CdI3 (C2), neutral I monovacancy (site 1 of 4), simulation box of 32 atoms by HSE06 hybrid DFT => theoretical largest energy gap near the Fermi level 1.482 eV, theoretical HOMO-LUMO energy gap ΔE_HL 0.061 eV, total spin moment per cell 1 Bohr magnetons, max. atomic spin moment m_s 0.168 Bohr magnetons
Cs2SnSb2 (C2/c), neutral Sn monovacancy, simulation box of 30 atoms by RS-DDH => theoretical largest energy gap near the Fermi level 1.007 eV, theoretical HOMO-LUMO energy gap ΔE_HL 1.007 eV
ordered Sc0.5In0.5N (P-4m2) by M11 => theoretical largest energy gap near the Fermi level 7.351 eV, theoretical HOMO-LUMO energy gap ΔE_HL 7.351 eV
Cs2Pd2CoS4 (Fmmm), neutral interstitial O atom, simulation box of 36 atoms by r2SCAN meta-GGA => theoretical largest energy gap near the Fermi level 0.667 eV, theoretical HOMO-LUMO energy gap ΔE_HL 0.667 eV
KH2N (P21212) by r2SCAN meta-GGA (remark: doubtful: the cells may differ in a second way, such as a distortion that only some of them made, so their differences needn't come from the stated change) => theoretical largest energy gap near the Fermi level 2.927 eV, theoretical HOMO-LUMO energy gap ΔE_HL 2.927 eV
Ga3B4P7 (I-4m2) by vdW-DF3-opt2 => theoretical largest energy gap near the Fermi level 0.381 eV, theoretical HOMO-LUMO energy gap ΔE_HL 0.381 eV
BaPdTe (P63/mmc), neutral Pd monovacancy, simulation box of 24 atoms by HSE06 hybrid DFT => theoretical largest energy gap near the Fermi level 0.803 eV, theoretical HOMO-LUMO energy gap ΔE_HL 0.803 eV
Zr2TiPdTe8, neutral Te vacancy (site 6 of 8) in a sheet, 36-atom cell by HSE06 hybrid DFT => theoretical largest energy gap near the Fermi level 0.307 eV, theoretical HOMO-LUMO energy gap ΔE_HL 0.138 eV
Mg2Pb2SnS5 (R3m), neutral Mg monovacancy (site 1 of 2), simulation box of 30 atoms by HSE06 hybrid DFT => theoretical largest energy gap near the Fermi level 1.076 eV, theoretical HOMO-LUMO energy gap ΔE_HL 0.447 eV
Ba2CuSi2O7 (P-421m), Cl-for-O substitution (site 1 of 3), 1 in every 28 substituted by r²SCAN+D3(BJ) => theoretical largest energy gap near the Fermi level 1.854 eV, theoretical HOMO-LUMO energy gap ΔE_HL 0.000 eV
Zn3V2O8 (Cmce) by HSE12s => theoretical largest energy gap near the Fermi level 4.948 eV, theoretical HOMO-LUMO energy gap ΔE_HL 4.948 eV [experiment: band gap 2.96 eV (powder, UV-vis absorption edge with integrating sphere)]
SrTeO4 (C2/c), neutral Sr on the Te site, simulation box of 24 atoms by Hartree-Fock => theoretical largest energy gap near the Fermi level 12.51 eV, theoretical HOMO-LUMO energy gap ΔE_HL 12.51 eV